Cs2Mn3S4 (Ibam): calculated and measured properties

Density. Calculations give 3.75 g/cm³ with HSE06, 4 g/cm³ with r2SCAN+rVV10, 3.89 g/cm³ with r²SCAN, 3.76 g/cm³ with r2SCAN+U and 3.98 g/cm³ with GGA-PBE. In the lab it is 3.86 g/cm³ (orthorhombic, single crystal, X-ray) and 3.83 g/cm³ (orthorhombic, single crystal, pycnometry).

Volume. Calculations give 27.4 Å³/atom with r2SCAN+U, 25.76 Å³/atom with r2SCAN+rVV10, 26.52 Å³/atom with r²SCAN, 25.91 Å³/atom with GGA-PBE and 27.5 Å³/atom with HSE06. In the lab it is 26.86 Å³/atom (diffraction).